crystal	symmetry	case	method	remark	result	experiment
Ga3Y2Zn	P3m1	-	LDA	doubtful: it includes the strain energy of another functional's geometry	formation energy -0.7 eV/atom	-
S3Sc2	R-3	-	HSE06	-	calculated band gap 2.4 eV	S3Sc2 (Fddd): band gap = 2.8 eV
F6NaRb2Rh	Fm-3m	-	PET-OMAD-S (machine-learned potential)	-	volume 15 Å³/atom	volume = 15.31 Å³/atom (diffraction)
Cr4HfZr	F-43m	-	r2SCAN	-	lattice constant a 7.082 Å; density 8.934 g/cm³; mean distance to the nearest neighbour 2.647 Å; mean distance from Cr to its 6 nearest neighbours 2.504 Å	-
N2NbV	Pmm2	cell parameters taken from TaNbN2	PBEsol	-	density of states within about 0.2 eV of the Fermi level 0.146 states/eV per atom	-
tetragonal FOY	-	under +4.5% shear between [110] and [001]	PBEsol	-	calculated band gap 5.0 eV	unstrained FOY (R-3m): band gap = 7.2 eV (powder)
Be4CsP3	P4/mmm	-	PBEsol	-	lowest optical phonon at the zone centre (negative if imaginary) 73.71 cm⁻¹	-
F4Rb2V	I4/mmm	-	r2SCAN+D3(BJ)	-	largest spin moment on one atom 2.414 μB	-
Ge2O3	R-3	-	LDA	-	calculated band gap 2.8 eV	-
AlHPRb	P63mc	biaxial ε∥ = -1.5%, (0001) plane	B3LYP+SOC	-	calculated smallest direct gap 3.655 eV; energy relative to the unstrained cell 3.494 meV/atom; mean in-plane stress, positive in tension -1.698 GPa	-
H2LuO2Y	P-4m2	cell parameters taken from LaYO2H2	vdW-DF2	-	calculated band gap 3.5 eV	-
Br2Mg	R-3m	-	HSE06+D3	without LO-TO splitting	highest zone-center phonon 305 cm-1	-
rock-salt CaO	-	-	r2SCAN	-	volume 14 Å³/atom	volume = 13.92 Å³/atom (300 K, diffraction)
AuGa6La	P4/mmm	biaxial ε∥ = -1%, (100) plane	r2SCAN	-	volume 20 Å³/atom	-
O2Ti	Pmn21	cell parameters taken from HfO2	HSE06	-	calculated band gap 3.3 eV	unstrained O2Ti (phase not stated): band gap = 3.2 eV (pure)
Al2VZr	I4/mmm	cell parameters taken from TiVAl2	PBEsol	-	resistivity times mean free path, ρλ (in the basal plane) 10.47 10⁻¹⁶ Ω m²; resistivity times mean free path, ρλ (along c) 10.31 10⁻¹⁶ Ω m²	-
Al2As2GaP	P3m1	under an applied pressure of 4 GPa	DD-r2SCANH	-	calculated band gap 2.0 eV	-
AsGaIn4P4	R3m	-	r2SCAN	-	volume 25 Å³/atom	-
LiLu2NbO6	R3	on the lattice of LiLa2NbO6	PBEsol	without LO-TO splitting	highest zone-center phonon 683 cm-1	-
MnO3Pt	R-3	-	HSE06	-	calculated band gap 2.7 eV	-
Ge2In2O7	C2/m	cell parameters taken from Y2Ge2O7	r2SCAN	-	calculated band gap 2.0 eV	unstrained Ge2In2O7 (C2/m): band gap = 4.43 eV
BaEu4Y	P4/mmm	-	HSE06	doubtful: it relaxed to a cell whose proportions differ from the given one's by over 8%; without LO-TO splitting	highest zone-center phonon 115 cm-1	-
NbO4Rb4	C2/m	-	r2SCAN+rVV10	-	volume 22 Å³/atom	-
CuSTl	P4/nmm	cell parameters taken from TlCuSe	HSE06	-	calculated smallest direct gap 1.315 eV	-
Cs6AgAuO2	P-6m2	-	PBEsol	without LO-TO splitting	highest zone-center phonon 317 cm-1	-
GaGe4Mn4Zn3	Amm2	-	r2SCAN	-	volume 15 Å³/atom	-
In2Al3N5	R3m	at 10 GPa	r2SCAN	-	lowest optical phonon at the zone centre (negative if imaginary) 59.03 cm⁻¹; mean electronic relative permittivity 5.238; long-wavelength refractive index (mean over directions) 2.289	-
B2C2Mg	Pnnm	under an applied pressure of 5 GPa	DSH	-	calculated smallest direct gap 2.778 eV	-
CaGa2Te4	P-42m	-	PET-OMat-S (machine-learned potential)	-	lowest optical phonon at the zone centre (negative if imaginary) 43.35 cm⁻¹	-
AlGaSSe	P3m1	-	PBEsol+D3(BJ)	-	bulk modulus 39 GPa	-
PtS2Se2Sn	P-6m2	-	rVV10	-	calculated band gap 0.0 eV	-
Ge2S3SeSn2	R3m	-	PET-OMAD-S (machine-learned potential)	-	bulk modulus 44 GPa	-